Computed values

Task: estimate the an independent-particle absorption spectrum (r2SCAN+D4, shifted to HSE06's gap) result for CdAs2 (I4122).
Answer: theoretical optical absorption edge minus bandgap 0.78 eV, birefringence at 589 nm 0.148 and optical constant n at 589 nm 4.37
In the lab, it shows a size of the birefringence of 0.3 (at 10000 nm, optically positive, infrared dispersion of the refractive indices).

Q: What does an independent-particle absorption spectrum (r2SCAN, shifted to HSE06's gap) give for CuSbS<sub>2</sub> (Pnma, #62)?
A: The theoretical optical absorption edge minus bandgap is 0.23 eV, the birefringence at 589 nm is 0.184 and the optical constant n at 589 nm is 4.12.

Q: What does an independent-particle absorption spectrum (r2SCAN, shifted to HSE06's gap) give for AlSiTe3 (P-31m)?
A: The theoretical optical absorption edge minus bandgap is 0.47 eV, the birefringence at 589 nm is 0.733 and the optical constant n at 589 nm is 3.91.

Q: What does r2SCAN+U give for Rb4V2O7 (C2/m) (gap: own, wavelength: 589, thickness: 300)?
A: The theoretical optical absorption edge minus bandgap is 0.04 eV, the theoretical Kane energy parameter of the lowest vertical band-to-band transition is 0.45 eV, the optical constant n at 589 nm is 1.89 and the birefringence at 589 nm is 0.120.